DFT results

MoSi2-type Ti2Pd in I4/mmm by PET-OMAD-S (machine-learned potential) -> mean atomic volume 15.5 Å³ per atom; vs experiment: volume = 16.00 Å³/atom (diffraction)
monoclinic PbCdSn2Se4 in P2/m by MACE-MPA-0 (machine-learned potential) -> mean atomic volume 27.3 Å³ per atom
tetragonal Pb2Ag2SeTeF2 in P4mm by HSE -> mean atomic volume 21.6 Å³ per atom
NaGeO6I in P312, -2% biaxial strain in the (0001) plane by PET-OMat-S (machine-learned potential) -> mean atomic volume 12.8 Å³ per atom